First-principles data

rock-salt zinc sulfide (No. 225) by PET-OMAD-S (machine-learned potential) → mean atomic volume 15.8 Å3/atom; vs experimental value: ZnS (4-layer polytype, P63mc): volume = 19.81 Å³/atom (diffraction)
K2TaNbO6 (No. 225) by PET-OMat-S (machine-learned potential) → mean atomic volume 13.2 Å3/atom
Hf2ZrTiO8 (No. 160) by GGA-PBE → mean atomic volume 10.7 Å3/atom
TiZr2Al (Fm-3m) by GGA-PBE (remark: not the ground state) → mean atomic volume 20.0 Å3/atom
α-tungsten trioxide (No. 129) by BLYP → mean atomic volume 14.6 Å3/atom; vs experimental value: volume = 13.83 Å³/atom (diffraction)
K3TaNb2O9 (No. 65), +1% [010] uniaxial strain by PET-OMat-S+D3(BJ) (machine-learned potential) → mean atomic volume 13.1 Å3/atom
silver tellurite (Ag2TeO3) (No. 12), -2% [100] uniaxial strain by GGA-PBEsol → mean atomic volume 18.2 Å3/atom; vs experimental value: unstrained Ag2TeO3 (P21/c): volume = 15.13 Å³/atom (diffraction)
YSc2N3 (No. 139), (001) in-plane biaxial strain of +1.6% by rev-vdW-DF2 → mean atomic volume 12.9 Å3/atom
Tl2SnTe3 (No. 12) by DFT-LDA → mean atomic volume 33.2 Å3/atom
Ta2TiSi6 (No. 21), -3% [010] uniaxial strain by MACE-MPA-0 (machine-learned potential) → mean atomic volume 14.1 Å3/atom
Y4MgZnS8 (No. 216), -0.75% [111] uniaxial strain by r²SCAN → mean atomic volume 24.0 Å3/atom
Mg2CrB6 (P6/mmm) by GGA-PBE → mean atomic volume 8.9 Å3/atom
Hf2ZrN2 (No. 160) by GGA-PBE → mean atomic volume 14.2 Å3/atom
CrNbO4 (I-4m2) by GGA-PBEsol → mean atomic volume 11.8 Å3/atom
Na2CuCl3 (No. 164) by WC → mean atomic volume 19.8 Å3/atom
Nb3RuCN2 (No. 107), under 6 GPa pressure by SevenNet-0 (machine-learned potential) → mean atomic volume 11.8 Å3/atom